We ran r²SCAN+D3(BJ) on C16H22O8 (space group P-1) (remark: without LO-TO splitting) and found that its highest zone-center phonon frequency is 3165 cm-1.

We ran DFT-PBEsol on Sc2O3 (space group C2/m) (remark: without LO-TO splitting) and found that its highest zone-center phonon frequency is 665 cm-1. Experiment gives Sc2O3 (Ia-3) a highest zone-centre phonon of 669 cm⁻¹ (powder, Raman).

When CuLiCe2O2S2 (space group P2_1/m) is calculated with SevenNet-l3i5 (machine-learned potential) (remark: without LO-TO splitting), the highest zone-center phonon frequency is 406 cm-1.

We ran PET-MAD-S 1.6 (machine-learned potential) on TiNbZn4 (space group F-43m) (remark: without LO-TO splitting) and found that its highest zone-center phonon frequency is 326 cm-1.

We ran MACE-MPA-0 (machine-learned potential) on Ni2Li7 (space group P-31m) (remark: without LO-TO splitting) and found that its highest zone-center phonon frequency is 401 cm-1.

When Sc4CSb2 (space group I4/mmm) is calculated with PET-OMat-S (machine-learned potential) (remark: without LO-TO splitting), the highest zone-center phonon frequency is 531 cm-1.

When LiCd2GaSe4 (space group I-4) is calculated with DFT-r2SCAN (remark: without LO-TO splitting), the highest zone-center phonon frequency is 355 cm-1.

We ran MACE-MPA-0 (machine-learned potential) on MoZrN2 (space group P-6m2) (remark: doubtful: it relaxed to a cell whose proportions differ from the given one's by over 8%; without LO-TO splitting) and found that its highest zone-center phonon frequency is 461 cm-1.

We ran PET-OMat-S (machine-learned potential) on NiIrMnTa (space group Pmmm) (remark: without LO-TO splitting) and found that its highest zone-center phonon frequency is 252 cm-1.

When Ag2POF5 (space group Imm2) is calculated with DFT-PBEsol (remark: without LO-TO splitting), the highest zone-center phonon frequency is 908 cm-1.

When C14H12F12I2N2 (space group P-1) is calculated with rVV10 (remark: without LO-TO splitting), the highest zone-center phonon frequency is 3031 cm-1.

When InBPSb (space group P-4m2) is calculated with PET-MAD-S 1.6 (machine-learned potential) (remark: without LO-TO splitting), the highest zone-center phonon frequency is 715 cm-1.

We ran SevenNet-l3i5 (machine-learned potential) on Ti2LaBaC5 (space group P4/mmm) (remark: without LO-TO splitting) and found that its highest zone-center phonon frequency is 641 cm-1.

We ran DFT-PBEsol on Sr2IrGe (space group R3m) (remark: without LO-TO splitting) and found that its highest zone-center phonon frequency is 225 cm-1.

We ran DFT-r2SCAN on GaSb ((001)-plane biaxial strain: -2.4%) (remark: without LO-TO splitting) and found that its highest zone-center phonon frequency is 234 cm-1. Experiment gives unstrained GaSb (zinc blende, F-43m) a highest zone-centre phonon of 225.6 cm⁻¹ (Raman scattering).

When MnCrMo2 (space group Fm-3m) is calculated with MACE-MPA-0 (machine-learned potential) (remark: without LO-TO splitting), the highest zone-center phonon frequency is 235 cm-1.